First-principles data

When a sheet of BiTaSe4 is calculated with r2SCAN, the theoretical band gap is 0.0 eV.

We ran HSEsol on ScInSi2O7 (space group C2, No. 5) and found that its theoretical band gap is 5.4 eV.

When the (100) surface plane of intermetallic Ni2Cu5 (space group C2/m, No. 12) (4.1 Å slab) is calculated with PBEsol, the theoretical band gap is 0.0 eV.

When a (110)-oriented film of boron phosphide (thickness ~10 Å, As replacing the outermost P atoms) is calculated with HSE06@PBE, the theoretical band gap is 1.3 eV.

We ran HSE06@PBE on the (100) surface of KMgAs (space group P4/nmm) (6.9 Å film) and found that its theoretical band gap is 1.1 eV.

We ran r2SCAN on Ag2CuSb (silver copper antimonide) (space group Pmn21, No. 31) and found that its theoretical band gap is 0.0 eV.

When the (11-20) surface plane of ordered Si0.5Ge0.25Sn0.25 (space group R3m, No. 160) (d_slab = 4.1 Å, hydrogen termination) is calculated with HSE06, the theoretical band gap is 2.8 eV.

When intermetallic AgAuCuSn (space group P3m1, No. 156) is calculated with PBE+D3, the theoretical band gap is 0.0 eV.

We ran GLLB-SC on Bi3SbTe6 (space group Cm) and found that its theoretical band gap is 0.5 eV.

When CsKRb2I2Br2 (space group I-4m2, No. 119) is calculated with PBEsol+D3(BJ), the theoretical band gap is 3.9 eV.

When bulk Zr0.5Ti0.5O2 (alloy, Pbcn) is measured, the band gap is 3.65 eV (diffuse reflectance at room temperature). When the (100) surface plane of ordered Zr0.5Ti0.5O2 (space group Pmn21, No. 31) (7.8 Å slab) is calculated with HSE06, the theoretical band gap is 5.5 eV.

When WGeSi (space group Cmmm) is calculated with PBEsol, the theoretical band gap is 0.0 eV.

We ran GLLB-SC on MgHgGeSe4 (space group C2, No. 5) and found that its theoretical band gap is 1.6 eV.

We ran revPBE on the (111) surface plane of awaruite (Ni3Fe) (8.2 Å slab) and found that its theoretical band gap is 0.0 eV.

We ran PBE on the (100) surface of HfZr2N3 (space group C2/m) (13.7 Å film) and found that its theoretical band gap is 0.0 eV.

When a freestanding sheet of 3R-molybdenum disulfide (1L nanosheet) is calculated with LDA, the theoretical band gap is 1.8 eV.

We ran HSEsol on Sc2InAlN4 (scandium indium aluminum nitride) (space group P3m1, No. 156) and found that its theoretical band gap is 2.6 eV.

In the lab, bulk CeRu2Si2 (I4/mmm) shows a band gap of 0 eV (a metal, no gap). We ran PBEsol on the (100) surface plane of CeRu2Si2 (cerium ruthenium silicide) (space group I4/mmm, No. 139) (4.2 Å slab) and found that its theoretical band gap is 0.0 eV.

We ran PBE0 on the (110) surface plane of ordered Ge0.5Si0.5O2 (space group I41md, No. 109) (6.5 Å slab) and found that its theoretical band gap is 5.6 eV.

We ran PBE on the (010) surface of SnGeO4 (space group P21/c) (9.4 Å film) and found that its theoretical band gap is 1.5 eV.

When GaAlAsP (space group Pmc21) is calculated with WC, the theoretical band gap is 1.3 eV.

When TiSnS2Se2 (space group C2/m, No. 12) is calculated with PBEsol, the theoretical band gap is 0.0 eV.

We ran PBE0 on Ga6P3Sb2As (space group C2) and found that its theoretical band gap is 1.6 eV.

When Sn4S7Se (space group Pm) is calculated with HSE06, the theoretical band gap is 1.9 eV.